DFT results

HgIn₂SnI₄ in C2/m by PBEsol → bulk modulus B_0 20 GPa
RaCd₂Sb₂ in P3̄m1, pressurized to 6 GPa by PET-MAD-S 1.6 (machine-learned potential) → volume per atom 30.4 Å³ per atom
SrMoF₆ in R3̄ by HSE06 (remark: doubtful) → calculated VBM–CBM gap 2.17 eV
SrSnSe2 in Cm by vdW-DF → directionally averaged hole effective mass (harmonic mean) 0.183 m_e
Ga5In3P8 in P3m1 by PBEsol (remark: without LO-TO splitting) → highest Γ-point phonon frequency 378 1/cm
PdCuSb₂ in P3̄m1 by rSCAN (remark: doubtful: it includes the strain energy of another functional's geometry) → E_form -0.21 eV per atom
Cs₆OSe₂ in P3̄m1 by PBEsol → E_form -1.08 eV per atom
RbLiTeBr₆ in P312, in the RbLiTeCl₆ lattice by HISS → calculated VBM–CBM gap 3.46 eV
CdLa₂PbO₆ in R3 by DSH → calculated VBM–CBM gap 3.60 eV
chalcopyrite ZnSnP2 in I-42d, +1.6% uniaxial strain along [001] by r2SCAN → calculated lowest direct bandgap 1.169 eV [observed: ZnSnP2 (chalcopyrite, I-42d): band gap = 1.45 eV (300 K, direct, undoped)]
MgZr₂Si in P4/mmm by HSE06 → calculated VBM–CBM gap 0.00 eV
In2CoNiSb2 in R3m by N12 → E_form -0.20 eV per atom
FrAgCu₂Se₂ in C2/m, (010) plane strained biaxially by +2% by r2SCAN → static k value 6.7
BaCu2GeS4 in P3121, at 1 GPa by r2SCAN (remark: without LO-TO splitting) → highest Γ-point phonon frequency 396 1/cm
cubic mercury(II) telluride in F4̄3m, (001) plane strained biaxially by -4.5% by LDA → volume per atom 32.6 Å³ per atom [observed: unstrained HgTe (F-43m): volume = 33.70 Å³/atom (diffraction)]
NbTa₅C₆ in P3̄m1 by PET-OMat-S (machine-learned potential) → volume per atom 11.3 Å³ per atom